* Ba2WO5 (space group Pnma), uniaxially strained by +3% along [001]: DSH calculated smallest direct gap 5.554 eV; vs observed: unstrained Ba2WO5 (Pnma): band gap 3.9 eV (powder, UV-vis diffuse reflectance)
* BiInO3 (bismuth indate) (space group Pna2_1), +1% (010) biaxial strain: HSE calculated band gap 4.2 eV
* AlP (aluminum phosphide) (space group P-6m2): BLYP density of states within about 0.2 eV of the Fermi level 0.315 states/eV per atom, mean Fermi velocity 10.78 10⁵ m/s, energy relative to the zinc blende structure 701.6 meV/atom
* CuSnCl6 (space group R-3): GGA-PBEsol formation energy -0.7 eV/atom
* LiGaS2 (lithium thiogallate) (space group P-4m2): MGGAC (remark: doubtful) hole mass (harmonic mean over directions) 0.796 m_e
* Cd2BeSSe2 (space group P3m1): r²SCAN calculated smallest direct gap 1.507 eV
* MgAu2Zn (space group P4/mmm): GGA-PBEsol volume 16 Å³/atom
* HgZn3S3Te (space group R3m), uniaxially strained by -0.8% along [1-100]: r²SCANh+SOC energy relative to the unstrained cell 0.517 meV/atom, uniaxial stress, positive in tension -0.727 GPa
* MgCd3STe3 (space group Amm2): PBEsol0 calculated smallest direct gap 2.033 eV
* MgGa2HfO6 (space group R3): AM05 calculated band gap 3.7 eV
* GeSi7 (space group P-4m2), +4.5% (001) biaxial strain: r²SCAN (remark: without LO-TO splitting) highest zone-center phonon frequency 474 cm-1
* Al3InAsSb3 (space group Cm): PET-OMat-S (machine-learned potential) longitudinal speed of sound in a polycrystal 4.392 km/s, transverse speed of sound in a polycrystal 2.471 km/s, elastic Debye temperature 263.9 K
* InGa4N5 (space group I-4m2): r²SCAN+SOC (remark: doubtful) hole mass (harmonic mean over directions) 0.341 m_e
* GeSiN2O (space group Cm), +0.5% biaxial strain in the (001) plane: PET-MAD-S 1.6 (machine-learned potential) volume 13 Å³/atom
* Rb2InH5 (space group I4mm): HISS mean electron effective mass 0.70 m_e
* Y3RuAl3Si2 (space group P-62m): SevenNet-0 (machine-learned potential) lowest optical phonon at the zone centre (negative if imaginary) 84.22 cm⁻¹
* Cu2SiS3 (space group Cmc2_1), uniaxially strained by +2% along [100]: GGA-PBEsol energy relative to the unstrained cell 2.312 meV/atom, uniaxial stress, positive in tension 2.186 GPa
* Mo4S3SeTe4 (space group P3m1), -1.6% biaxial strain in the (0001) plane: rVV10 lowest optical phonon at the zone centre (negative if imaginary) 15.29 cm⁻¹
* SrCuSi (space group P4/nmm): MS-B86bl density of states within about 0.2 eV of the Fermi level 0.471 states/eV per atom
* YCoSn2 (space group Cmcm): r²SCAN calculated band gap 0.0 eV
* LiBeP (space group F-43m): RPA@r²SCAN formation energy -0.6 eV/atom
* InPS3Se (space group P1), uniaxially strained by +3% along [001]: PET-OMAD-S+D3(BJ) (machine-learned potential) volume 23 Å³/atom
* In2S (space group P-3m1): r²SCAN (remark: without LO-TO splitting) highest zone-center phonon frequency 127 cm-1
* TaPd2Ga (space group P4/mmm): r²SCAN density 12.65 g/cm³, mean distance to the nearest neighbour 2.685 Å, lattice constant a 2.890 Å, lattice constant c 7.284 Å, mean distance from the Ga site to its 12 nearest neighbours 2.717 Å